DFT results

compound  space group  system  measured  theory  remark  highest-frequency Γ mode without LO–TO splitting [1/cm]
WZnAl₂  I-4m2, tetragonal  at 15 GPa  -  DFT-HSE06  without LO-TO splitting  409
NaLaVO₄  P4/nmm, tetragonal  -1.5% uniaxial strain along [001]  -  DFT-r2SCAN  not the ground state; without LO-TO splitting  967
BiAsSe  C2/m, monoclinic  at 1 GPa  -  DFT (LDA)  without LO-TO splitting  207
Y₄In₃GaSe₂  Pm, monoclinic  +1.6% uniaxial strain along [010]  -  DFT-r2SCAN  without LO-TO splitting  224
Ti₂AlSiGe  Imm2, orthorhombic  on the lattice of Hf2AlSiGe  -  DFT-HSE06  without LO-TO splitting  403
Zn₂ZrTiO₆  R3, rhombohedral  -  -  DFT-HSE06  without LO-TO splitting  772
ZrSi2-type HfGe₂  -  +0.75% biaxial strain in the (001) plane  -  DFT-r2SCAN  without LO-TO splitting  236
MoW₂AlN₄  P3m1, trigonal  -  -  DFT-PBEsol  without LO-TO splitting  790
Ca₂LaRuO₆  P-1, triclinic  -  -  DFT-PBEsol  not the ground state; without LO-TO splitting  709
Sr₂ZnO₃  Immm, orthorhombic  -  -  rigid-ion Morse (force field)  without LO-TO splitting  492
NaSr₂InI₂Br₄  P1, triclinic  at 2 GPa  -  DFT-r2SCAN  without LO-TO splitting  185
In2AuBi3  Cm  -  -  PET-OMAD-S (machine-learned potential)  without LO-TO splitting  130
TiNiAl  P6₃/mmc, hexagonal  -  -  DFT-r2SCAN  without LO-TO splitting  365
Cs₂SrOsO₆  Fm-3m, cubic  -  -  DFT-PBEsol  without LO-TO splitting  814
Cu₂InAlS₄  I-42m, tetragonal  -3% uniaxial strain along [001]  -  HISS  without LO-TO splitting  463
trigonal BaSi2  P-3m1  -1.2% uniaxial strain along [0001]  BaSi2 (orthorhombic, Pnma): highest zone-centre phonon 486 cm⁻¹ (film, Raman microscopy)  DFT-PBEsol  without LO-TO splitting  414